Formula	Symmetry	Method	Result	measured
KTaO3	Pm-3m	B3LYP	lattice constant a 4.017 Å	a = 3.989 Å (perovskite, cubic or pseudocubic cell)
Th3N4	R-3m	r2SCAN meta-GGA	lattice constant a 3.875 Å; lattice parameter c 27.472 Å	a = 3.875, c = 27.39 Å
AlO(OH)	Pmn21	revTPSS	lattice constant a 2.845 Å; b lattice parameter 4.269 Å; lattice parameter c 4.740 Å	a = 2.83 Å (single crystal, 295 K, single-crystal X-ray diffraction, on the paper's own axes)
Ba3P4S16Tb2	Pbcn, no. 60	LAK	lattice constant a 19.469 Å; b lattice parameter 10.423 Å; lattice parameter c 12.820 Å	a = 19.113, b = 10.261, c = 12.616 Å (293 K, diffraction, on the paper's own axes)
CuRbSe3Zr	Cmcm, no. 63	BLYP	lattice constant a 4.022 Å; b lattice parameter 15.911 Å; lattice parameter c 10.493 Å	a = 3.895 Å (single crystal, 293 K, single-crystal X-ray diffraction, on the paper's own axes)
weissbergite (TlSbS2)	P-1	optB86b-vdW	lattice constant a 6.130 Å; b lattice parameter 6.380 Å; lattice parameter c 11.826 Å; unit-cell parameter α 102.43 °; β 97.39 °; angle between the a and b axes 104.91 °	a = 6.123, b = 6.293, c = 11.838 Å (on the paper's own axes)
Rh2SnTi	I4/mmm, no. 139	optB88-vdW	lattice constant a 4.143 Å; lattice parameter c 7.367 Å	-
CsCl-type PdSc	-	rVV10	lattice constant a 3.326 Å	a = 3.283 Å (CsCl type)
Cu2RbS4V	Ama2, no. 40	DFT (PBEsol)	lattice constant a 7.305 Å; b lattice parameter 18.110 Å; lattice parameter c 5.333 Å	a = 7.382, b = 18.187, c = 5.413 Å (293 K, diffraction, on the paper's own axes)
LiMgPO4	Pnma	r²SCAN+rVV10	lattice constant a 10.078 Å; b lattice parameter 5.867 Å; lattice parameter c 4.664 Å	a = 10.147, b = 5.909, c = 4.692 Å (diffraction, on the paper's own axes)
zirconium tetrachloride	P2/c, no. 13	HSE06 hybrid DFT	lattice constant a 7.015 Å; b lattice parameter 8.347 Å; lattice parameter c 6.307 Å; β 106.14 °	a = 6.361, b = 7.407, c = 6.256 Å (X-ray diffraction, on the paper's own axes)
B12Ga3IK3S12Sm	P6322, no. 182	HSE06+D3	lattice constant a 12.668 Å; lattice parameter c 9.225 Å	a = 12.921, c = 9.318 Å (293 K, diffraction)
rock-salt indium monotelluride	-	LAK	lattice constant a 6.391 Å	a = 6.154 Å (NaCl type, metastable, retained from high pressure, X-ray powder diffraction)
L10 HgPt	-	optB86b-vdW	lattice constant a 2.997 Å; lattice parameter c 3.926 Å	a = 2.971, c = 3.825 Å (diffraction)
B11Ba4FO20	Cmc21, no. 36	MS2	lattice constant a 18.837 Å; b lattice parameter 10.724 Å; lattice parameter c 8.640 Å	a = 18.811, b = 10.715, c = 8.603 Å (296 K, diffraction, on the paper's own axes)
LaNiO2	P4/mmm	revPBE+D3	lattice constant a 3.941 Å; lattice parameter c 3.334 Å	a = 3.958, c = 3.363 Å (infinite-layer tetragonal, 300 K, powder XRD)
Cr2(SO4)3	R-3	r2SCAN meta-GGA	lattice constant a 8.137 Å; lattice parameter c 22.078 Å	a = 8.124, c = 21.944 Å (diffraction)
CrB-type scandium monosilicide	-	revPBE	lattice constant a 4.020 Å; b lattice parameter 9.967 Å; lattice parameter c 3.687 Å	a = 3.988, b = 9.882, c = 3.659 Å (powder, experimental cell quoted from ICSD 42946, on the paper's own axes)
full-Heusler GeRu2Ti	-	HSE06 hybrid DFT	lattice constant a 6.010 Å	a = 6.034 Å (polycrystal, 300 K, powder X-ray diffraction)
merenskyite (palladium ditelluride)	-	PBE0	lattice constant a 4.050 Å; lattice parameter c 5.212 Å	a = 4.037, c = 5.126 Å (Cd(OH)2 type, 293 K, X-ray powder diffraction)
orthorhombic BaI2	Pnma	BEEF-vdW	lattice constant a 9.072 Å; b lattice parameter 5.459 Å; lattice parameter c 10.913 Å	a = 8.922, b = 5.304, c = 10.695 Å (diffraction, on the paper's own axes)
B6Ca10Ge16O51	Pba2, no. 32	rev-vdW-DF2	lattice constant a 15.173 Å; b lattice parameter 26.469 Å; lattice parameter c 4.744 Å	-
orthorhombic gadolinium scandate	-	vdW-DF3-opt2	lattice constant a 5.748 Å; b lattice parameter 7.928 Å; lattice parameter c 5.473 Å	a = 5.481, c = 7.929 Å (orthorhombic perovskite, Pbnm setting, on the paper's own axes)
rhodochrosite (manganese carbonate)	-	vdW-DF3-opt2	lattice constant a 4.770 Å; lattice parameter c 15.417 Å	a = 4.768, c = 15.635 Å (rhodochrosite, single crystal, X-ray diffraction)